Computed values

1. La₃Ir₄P₄ (Immm), neutral nitrogen at an interstitial site, 33 atoms/cell: DFT-PBEsol mean density of states in a window of roughly ±0.4 eV centred on E_F 0.412 states/eV per atom
2. Sc₃Ir₂CoSn₃ (P6̄2m), neutral vacancy on the scandium sublattice, 27 atoms/cell: r2SCAN+rVV10 mean density of states in a window of roughly ±0.4 eV centred on E_F 0.541 states/eV per atom, spin polarisation of the electronic states near the Fermi level -11.50 %, total magnetization of the cell 2.78 μ_B, largest local magnetic moment (spin contribution) 1.101 μ_B
3. β-MnO2 (P42/mnm): DFT-r2SCAN mean density of states in a window of roughly ±0.4 eV centred on E_F 0.042 states/eV per atom, largest local magnetic moment (spin contribution) 2.397 μ_B [lab value: ordered moment 2.34 μB (for Mn)]
4. Ti4SnPN2 (P-6m2), Nb substituting for Ti (site 2 of 2), 1 in 16: DFT-HSE06 mean density of states in a window of roughly ±0.4 eV centred on E_F 0.415 states/eV per atom